Simulation summary

Task: estimate the PET-OMat-S+D3(BJ) (machine-learned potential) result for TaVO<sub>5</sub> (Pnma) (-3.6% biaxial strain in the (001) plane).
Answer: E<sub>strain</sub> 21.30 meV atom⁻¹ and average in-plane stress (tensile positive) -5.619 GPa

Task: estimate the PET-OMAD-S (machine-learned potential) result for ScBN<sub>2</sub> (Cm).
Answer: cell volume per atom 11.2 Å^3/atom

Experimentally, unstrained SrNi2As2 (I4/mmm) has a band gap of 0 eV (a metal, no gap).
Q: What does PBEsol give for SrNi<sub>2</sub>As<sub>2</sub> (I4/mmm) (+1% biaxial strain in the (001) plane)?
A: The computed band gap is 0.00 eV.

Q: What does mBJ give for Zn4HfSiO8 (I-4)?
A: The average electron effective mass is 0.44 m_e.

Task: estimate the PBE result for Ag<sub>3</sub>AuIn<sub>4</sub>N<sub>4</sub>I<sub>4</sub> (C2) (+2.4% uniaxial strain along [010], other dimensions held).
Answer: E<sub>strain</sub> 2.449 meV atom⁻¹ and longitudinal stress in uniaxial tension (+) or compression (−) 1.368 GPa

Task: estimate the r²SCAN result for ordered Hf<sub>0.25</sub>Zr<sub>0.25</sub>Ti<sub>0.5</sub>O<sub>2</sub> (Cm) (-1% uniaxial strain along [010]).
Answer: E<sub>strain</sub> 0.906 meV atom⁻¹ and longitudinal stress in uniaxial tension (+) or compression (−) -2.174 GPa

Task: estimate the r²SCAN result for CSi3 (P3m1) (+0.5% biaxial strain in the (0001) plane).
Answer: lattice parameter a 3.432 Å, unit-cell edge length c 11.66 Å, ρ 2.687 g/cm^3, mean NN distance 2.027 Å, d<sub>min</sub>(Si–first shell) 1.905 Å and maximum distance from Si to its first-shell neighbors 2.348 Å

Q: What does r²SCAN give for ordered In<sub>0.5</sub>Al<sub>0.25</sub>Ga<sub>0.25</sub>Sb<sub>0.75</sub>As<sub>0.25</sub> (Amm2) (remark: doubtful: the gap is so narrow that the bands may be inverted)?
A: The m<sub>h</sub>* (harmonic average over directions) is 0.068 m_e.